DFT results

Q: What does DFT-PBEsol give for In<sub>2</sub>CO [P3m1]?
A: The mean atomic volume is 16 Å^3/atom.

Task: estimate the DFT-PBEsol result for InSbSeTe2 [Imm2] (+2.4% biaxial strain in the (001) plane).
Answer: mean atomic volume 29 Å^3/atom

Task: estimate the DFT-PBEsol result for SnSSe [R3m].
Answer: mean atomic volume 25 Å^3/atom

Task: estimate the DFT-PBEsol result for Rb<sub>2</sub>K<sub>3</sub>Cl<sub>5</sub> [C2/m] (-1.2% biaxial strain parallel to (010)).
Answer: mean atomic volume 27 Å^3/atom

Task: estimate the r2SCAN+D3(BJ) result for AlB3As4 [C2/m].
Answer: mean atomic volume 16 Å^3/atom

Task: estimate the DFT-PBEsol result for GeTiO<sub>2</sub>Se [Pmm2].
Answer: mean atomic volume 16 Å^3/atom

Task: estimate the DFT-PBE result for Fe3Co4Ni2Si3 [P-3m1] (-2% biaxial strain in the (0001) plane).
Answer: mean atomic volume 11 Å^3/atom

Q: What does MACE-MPA-0 (machine-learned potential) give for cubic perovskite KNiF<sub>3</sub> (-0.75% biaxial strain parallel to (001)) (remark: not the ground state)?
A: The mean atomic volume is 13 Å^3/atom.

Task: estimate the DFT-PBEsol result for Pb3Si4C5Ge2 [Cm].
Answer: mean atomic volume 17 Å^3/atom

Q: What does MACE-MPA-0 (machine-learned potential) give for α-quartz SiO<sub>2</sub> [P3<sub>2</sub>21]?
A: The mean atomic volume is 13 Å^3/atom.
Experimentally, SiO2 (P3221) has a volume of 12.55 Å³/atom (diffraction).

Task: estimate the rev-vdW-DF2 result for Sc<sub>2</sub>Ge<sub>2</sub>S<sub>5</sub> [P-3m1].
Answer: mean atomic volume 21 Å^3/atom

Q: What does PET-OMAD-S (machine-learned potential) give for W<sub>2</sub>MoO<sub>9</sub> [Cmmm] (+2% biaxial strain parallel to (010))?
A: The mean atomic volume is 16 Å^3/atom.

Task: estimate the DFT-PBE result for BaSrCoNiO<sub>5</sub> [Pmmm] (-3% biaxial strain parallel to (100)).
Answer: mean atomic volume 13 Å^3/atom

Q: What does DFT-r2SCAN give for ZrVSi<sub>4</sub> [P2]?
A: The mean atomic volume is 15 Å^3/atom.

Task: estimate the PET-OMat-S (machine-learned potential) result for W<sub>3</sub>Mo<sub>5</sub>N<sub>8</sub> [Cm] (+0.5% [001] uniaxial strain).
Answer: mean atomic volume 10 Å^3/atom

Q: What does PET-OMAD-S (machine-learned potential) give for In<sub>3</sub>AlP<sub>3</sub>As [Aem2]?
A: The mean atomic volume is 25 Å^3/atom.

Task: estimate the SCAN result for Ba2TiZrO6 [P4/mmm].
Answer: mean atomic volume 14 Å^3/atom

Q: What does RPBE give for LaBiTi<sub>2</sub>O<sub>6</sub> [R32]?
A: The mean atomic volume is 13 Å^3/atom.

Task: estimate the MACE-MPA-0 (machine-learned potential) result for Ba2TiSnO6 [P4/mmm].
Answer: mean atomic volume 14 Å^3/atom

Task: estimate the SevenNet-0 (machine-learned potential) result for Mo<sub>2</sub>Ru<sub>3</sub> [R-3m] (-2% biaxial strain parallel to (10-10)).
Answer: mean atomic volume 15 Å^3/atom

Task: estimate the DFT (LDA) result for SiGe [R-3m] (+1% [0001] uniaxial strain).
Answer: mean atomic volume 21 Å^3/atom

Task: estimate the DFT-PBEsol result for phosgenite-type Pb<sub>2</sub>CO<sub>3</sub>Br<sub>2</sub> (at a pressure of 2.5 GPa).
Answer: mean atomic volume 18 Å^3/atom
Experiment gives Pb2CO3Br2 (P4/mbm) at ambient pressure a volume of 19.67 Å³/atom (diffraction).

Q: What does rVV10 give for ScPbSbBr2 [P-6m2]?
A: The mean atomic volume is 43 Å^3/atom.

Q: What does DFT-PBE give for HfTaNbZrO<sub>8</sub> [Cmm2] (+2% [100] uniaxial strain)?
A: The mean atomic volume is 13 Å^3/atom.

Task: estimate the MEAM (force field) result for PdNi [R-3m] (-0.75% biaxial strain parallel to (0001)).
Answer: mean atomic volume 13 Å^3/atom

Q: What does DFT-r2SCAN give for In2Al2AsSb3 [R3m]?
A: The mean atomic volume is 31 Å^3/atom.

Task: estimate the DFT-PBE result for β-quartz GeO2 [P6222].
Answer: mean atomic volume 17 Å^3/atom
Experiment gives GeO2 (P42/mnm) a volume of 9.23 Å³/atom (diffraction).

Q: What does GFN1-xTB (tight binding) give for AlB<sub>3</sub>N<sub>2</sub>P<sub>2</sub> [P3m1]?
A: The mean atomic volume is 10 Å^3/atom.

Q: What does r2SCAN+rVV10 give for TiW<sub>2</sub> [Cmmm]?
A: The mean atomic volume is 16 Å^3/atom.

Task: estimate the DFT-r2SCAN result for TiTaRuCu [F-43m].
Answer: mean atomic volume 15 Å^3/atom

Task: estimate the rev-vdW-DF2 result for YGe<sub>2</sub>SbSe<sub>5</sub> [P3m1].
Answer: mean atomic volume 25 Å^3/atom

Task: estimate the SevenNet-0 (machine-learned potential) result for Sc<sub>5</sub>AlIn<sub>2</sub>N<sub>8</sub> [P2].
Answer: mean atomic volume 11 Å^3/atom